crystal	symmetry	case	functional	remark	result	observed
trigonal Al3B3P4As2	P3m1	-	PET-OMAD-S (machine-learned potential)	-	heat of formation -0.2 eV/atom	-
trigonal Al6N2P3As	P3m1	+1% biaxial strain in the (0001) plane	PBEsol	-	theoretical VBM–CBM gap 0.0 eV	-
tetragonal CO2	P4_2/mnm	at 4 GPa	LDA	without LO-TO splitting	ω_max(Γ) 2401 cm^-1	CO2 (alpha-CO2 (cubic), Pa-3): highest zone-centre phonon = 2344 cm⁻¹ (film, 65 K, infrared transmission spectroscopy)
monoclinic ordered Zr0.5Ti0.5Se2	P2/m	-3% biaxial strain in the (001) plane	r²SCAN+D3(BJ)	-	a 5.906 Å; unit-cell edge length b 3.559 Å; lattice constant c 6.424 Å; density 5.596 g/cc; average nearest-neighbor distance 2.575 Å; shortest Zr nearest-neighbour distance 2.649 Å	-